* tetragonal CuHg2InS4 in No. 82: HSE B (HSE06) 63 GPa, elastic shear modulus μ at the HSE06 level 22 GPa, E (HSE06) 60 GPa
* orthorhombic BaCuLuS3 in No. 63: HSE B (HSE06) 58 GPa, elastic shear modulus μ at the HSE06 level 32 GPa, E (HSE06) 82 GPa
* trigonal AlGeO3 in No. 162: HSE B (HSE06) 148 GPa, elastic shear modulus μ at the HSE06 level 78 GPa, E (HSE06) 200 GPa
* monoclinic RuSSb in No. 14: HSE B (HSE06) 153 GPa, elastic shear modulus μ at the HSE06 level 104 GPa, E (HSE06) 254 GPa
* InVO4 in Cmcm: HSE B (HSE06) 90 GPa, elastic shear modulus μ at the HSE06 level 46 GPa, E (HSE06) 119 GPa [measured: bulk modulus 69 GPa (CrVO4-type)]
* orthorhombic AsHfSe in No. 71: HSE B (HSE06) 104 GPa, elastic shear modulus μ at the HSE06 level 75 GPa, E (HSE06) 181 GPa
* spinel Al2HgS4: HSE B (HSE06) 89 GPa, elastic shear modulus μ at the HSE06 level 37 GPa, E (HSE06) 98 GPa
* chalcopyrite silver gallium telluride: HSE B (HSE06) 45 GPa, elastic shear modulus μ at the HSE06 level 18 GPa, E (HSE06) 49 GPa [measured: bulk modulus 41.2 GPa (by x-ray diffraction under pressure, on a powder)]
* orthorhombic InMg2N4P in No. 31: HSE B (HSE06) 160 GPa, elastic shear modulus μ at the HSE06 level 86 GPa, E (HSE06) 218 GPa
* SbB3O6 in C2: HSE B (HSE06) 56 GPa, elastic shear modulus μ at the HSE06 level 37 GPa, E (HSE06) 90 GPa
* triclinic Cl3H3NSc in No. 2: HSE06+D3 B (HSE06) 17 GPa, elastic shear modulus μ at the HSE06 level 7 GPa, E (HSE06) 18 GPa
* rhombohedral cuprous ferrite: HSE B (HSE06) 160 GPa, elastic shear modulus μ at the HSE06 level 52 GPa, E (HSE06) 141 GPa [measured: bulk modulus 148 GPa (powder, high-pressure X-ray diffraction)]
* spinel CoCr2O4 in Fd-3m: HSE B (HSE06) 201 GPa, elastic shear modulus μ at the HSE06 level 88 GPa, E (HSE06) 230 GPa [measured: bulk modulus 209 GPa (powder, synchrotron XRD in diamond anvil cell)]
* orthorhombic CuScSrTe3 in No. 63: HSE B (HSE06) 42 GPa, elastic shear modulus μ at the HSE06 level 18 GPa, E (HSE06) 48 GPa
* zinc metagermanate ilmenite: HSE B (HSE06) 190 GPa, elastic shear modulus μ at the HSE06 level 61 GPa, E (HSE06) 164 GPa
* AgMnF4 in P21/c: HSE (remark: relaxed again to a c axis 9% longer than its try's) B (HSE06) 46 GPa, elastic shear modulus μ at the HSE06 level 17 GPa, E (HSE06) 44 GPa
* tetragonal spinel copper chromite: HSE B (HSE06) 192 GPa, elastic shear modulus μ at the HSE06 level 89 GPa, E (HSE06) 231 GPa [measured: bulk modulus 152 GPa (powder, 300 K, diamond-cell X-ray diffraction in helium)]
* wolframite indium tantalate: HSE B (HSE06) 192 GPa, elastic shear modulus μ at the HSE06 level 78 GPa, E (HSE06) 205 GPa [measured: bulk modulus 179 GPa (powder, X-ray diffraction under pressure)]
* monoclinic Ba2O8P2Zn in No. 12: HSE B (HSE06) 63 GPa, elastic shear modulus μ at the HSE06 level 23 GPa, E (HSE06) 62 GPa
* orthorhombic CuGeO3 in Pmma: HSE (remark: relaxed again to an a axis 10% longer than its try's) B (HSE06) 29 GPa, elastic shear modulus μ at the HSE06 level 21 GPa, E (HSE06) 50 GPa [measured: bulk modulus 40 GPa (energy-dispersive synchrotron X-ray diffraction)]
* HfZr2C3 in P-3m1: HSE B (HSE06) 241 GPa, elastic shear modulus μ at the HSE06 level 187 GPa, E (HSE06) 446 GPa
* BiNbO4 in Pnna: HSE B (HSE06) 84 GPa, elastic shear modulus μ at the HSE06 level 30 GPa, E (HSE06) 80 GPa
* rutile germanium dioxide in No. 136: HSE B (HSE06) 253 GPa, elastic shear modulus μ at the HSE06 level 151 GPa, E (HSE06) 377 GPa [measured: bulk modulus 257.6 GPa (rutile structure, 298 K, adiabatic), shear modulus 150 GPa (tetragonal, isotropic average), Young's modulus 378 GPa (tetragonal)]
* orthorhombic GaO6Y3 in No. 36: HSE B (HSE06) 148 GPa, elastic shear modulus μ at the HSE06 level 69 GPa, E (HSE06) 178 GPa